Formula	Space group	Case	experiment	Functional	Result
GeSi7	R3, #146	-	-	vdW-DF3-opt1	density of states within about 0.2 eV of the Fermi energy 0.098 states/eV per atom
Mg6ZnSn	Amm2, #38	-	-	BLYP	density of states within about 0.2 eV of the Fermi energy 0.414 states/eV per atom
CaMn2P2	P-3m1, #164	-1.5% uniaxial strain parallel to [0001]	unstrained CaMn2P2 (P-3m1): ordered moment 4.2 μB (single crystal, for Mn, 6 K, single-crystal neutron diffraction)	r²SCAN	density of states within about 0.2 eV of the Fermi energy 0.607 states/eV per atom; spin polarization near EF -19.33 %; highest spin moment of any atom 2.944 μ_B; strain energy Es 1.577 meV per atom; stress along the uniaxial loading direction (positive for tension) -1.805 GPa
NbCoP	P-62m, #189	-	-	GGA-PBEsol	density of states within about 0.2 eV of the Fermi energy 0.787 states/eV per atom; Hill-averaged shear modulus GH 124.0 GPa; polycrystalline Young's modulus (Hill) 319.5 GPa; C11 406.2 GPa; C12 174.1 GPa; C13 183.2 GPa